Calculated properties

We ran PBE+D3 on alpha-stannous oxide in P4/nmm (under biaxial strain of +3.6% in the (001) plane) and found that its lowest optical phonon frequency at Γ (imaginary shown as negative) is 97.78 1/cm. When BiLiO₆Ti₂ in R3 (under biaxial strain of +1% in the (0001) plane) is calculated with SevenNet-0 (machine-learned potential), the atomic volume is 12.0 Å3/atom. We ran rev-vdW-DF2 on ReSe₄V in P3̄m1 (external pressure of 0.5 GPa) and found that its cell length a is 3.305 Å, its cell length c is 24.92 Å, its density ρ is 7.792 g/cm^3, its mean distance to the closest neighbouring atom is 2.506 Å and its average of the 3 shortest interatomic distances from the Se site is 2.509 Å. When CK in I4₁/acd is calculated with PET-OMAD-S (machine-learned potential), the modulus of rigidity (Hill average) is 7.99 GPa, the Hill Young's modulus EH is 21.12 GPa, the second-order elastic constant C11 is 30.84 GPa, the second-order elastic constant C12 is 16.16 GPa, the second-order elastic constant C13 is 11.80 GPa and the second-order elastic constant C33 is 35.84 GPa. We ran LDA on Se₄TaW in P6̄m2 and found that its average DOS within approximately ±0.2 eV of the Fermi level is 0.440 states/eV per atom. When monostrontium ruthenate in I4/mcm (+2.4% [110] uniaxial strain) is calculated with vdW-DF-C09, the average DOS within approximately ±0.2 eV of the Fermi level is 0.770 states/eV per atom, the spin polarisation in the vicinity of the Fermi level is -20.46 % and the maximum local spin moment is 0.495 μ_B. Experimentally, SrRuO3 (Pnma) has an ordered moment of 1.4 μB (for Ru, at a low temperature, by neutron diffraction, on a powder). When CdI2-type magnesium diiodide is calculated with GW (G0W0@PBE), the calculated bandgap energy is 5.16 eV. We ran Tersoff (force field) on carborundum in Imm2 (under biaxial strain of -1.5% in the (001) plane) (remark: doubtful: it relaxed to a cell whose proportions differ from the given one's by over 8%) and found that its strain energy is 10.01 meV/atom and its mean in-plane normal stress in the tension-positive convention is -10.38 GPa. When BFeW in Fmmm is calculated with PBEsol, the average DOS within approximately ±0.4 eV of the Fermi level is 0.650 states/eV per atom and the maximum local spin moment is 1.949 μ_B. In the lab, BFeW (Pnma) shows an ordered moment of 0.8 μB (for Fe, 8 K, neutron powder diffraction). We ran MACE-MPA-0 (machine-learned potential) on CdZnSeS in Pmm2 (-2% biaxial strain in the (001) plane) and found that its strain energy is 3.489 meV/atom and its mean in-plane normal stress in the tension-positive convention is -1.161 GPa. When BGaIn₆N₈ in P4̄2m is calculated with PBEsol, the atomic volume is 13.4 Å3/atom. We ran LDA on Sn2GeTe3 in P-3m1 (remark: doubtful: the gap is so narrow that the bands may be crossed or inverted) and found that its calculated bandgap energy is 0.10 eV.